Calculated properties

crystal; space group; case; measured; theory; remark; calculated minimum vertical band gap [eV]
Ba2InPO6; No. 123; keeping the Ba2InVO6 lattice; -; WC; -; 0.849
Al2TeSe; P63mc; -; -; GW (G₀W₀@PBE); -; 2.272
SrMgHfTiO6; F-43m; at 2 GPa; -; HSEsol; -; 3.037
ZrTiS4; No. 65; -; -; HSE03; doubtful: the step to a band edge, which was taken from another method's bands, may not hold here; 0.518
PbTi2SnO6; No. 99; +1.5% isotropic strain within the (110) plane; -; PBEsol; -; 2.040
elemental sulfur; No. 152; -; -; LDA; -; 2.028
chalcopyrite CGSe; -; +2.4% isotropic strain within the (001) plane; unstrained CuGaSe2 (chalcopyrite, I-42d): band gap 1.7 eV; mBJ; -; 0.939
ZnGeO2; No. 12; under 3 GPa; -; optB88-vdW; -; 1.438
AsTaF8; No. 65; under 1 GPa; -; PBE+D3(BJ); -; 2.743
Ga7Te10; R32; +2.4% uniaxial strain along [1-100]; -; HSE06@PBE; -; 1.586
AlIn2N3; P-3m1; on the lattice of AlSc2N3; -; GW (G₀W₀@PBE); -; 2.620
β-carborundum; -; +0.5% isotropic strain within the (001) plane; unstrained SiC (cubic, F-43m): smallest direct gap 6.0 eV (300 K); HSE06@PBE; -; 5.726
Ge2Si3C5; No. 156; +3% biaxial strain parallel to (0001), zero out-of-plane strain; -; GFN1-xTB (tight binding); -; 3.458
Pb3Sn3STe5; No. 47; -; -; HSEsol; doubtful: the gap is so narrow that the bands may be crossed or inverted; 0.131
CaSrSn2O6; No. 123; -; -; PBE0; -; 4.378
SnSi2O6; No. 5; -; -; PBE; -; 3.597
Al2TaNbO8; No. 8; -; -; HSE06@PBE; -; 5.931
YScGaN3; No. 156; -; -; HSE06; -; 2.938
cubic caesium lead fluoride; No. 221; -; -; HSE06+D3(BJ); -; 4.028
ceria (CeO2); Fm-3m; -0.5% biaxial strain in the (001) plane; unstrained CeO2 (cubic fluorite, Fm-3m): smallest direct gap 3.27 eV (powder, UV-vis absorption); HSE06; -; 3.771
SnGeSi6; R3m; -; -; PBEsol; -; 0.181
lutetium(III) phosphate; No. 141; keeping the LaPO4 lattice; -; r2SCAN; -; 5.289
InGa2As3; No. 156; -; -; PBE0; -; 1.313
BeBrCl; Ima2; -2% uniaxial strain along [001]; -; LDA; -; 5.591
HfSn3O8; No. 47; +1.5% isotropic strain within the (010) plane; -; PBE; -; 0.741
In4AlBN6; No. 156; -; -; HSE06@PBE; -; 1.099
lithium hydride; No. 225; -3.6% biaxial strain parallel to (111), zero out-of-plane strain; -; GW (G₀W₀@PBE); -; 4.754
InGaSeTe; No. 69; +1.5% isotropic strain within the (001) plane; -; r2SCAN; doubtful: the gap is so narrow that the bands may be crossed or inverted; 0.032
3R-molybdenum(IV) sulfide; -; +1% biaxial strain parallel to (0001), zero out-of-plane strain; -; HSE06@PBE; -; 2.146
Sr2HfSnO6; No. 123; under 4 GPa; -; r2SCAN; -; 4.198
Sc2InGaN4; No. 156; keeping the Sc2InAlN4 lattice; -; PBEsol; -; 1.383
PbCdTe2; No. 12; -; -; r2SCAN; -; 0.704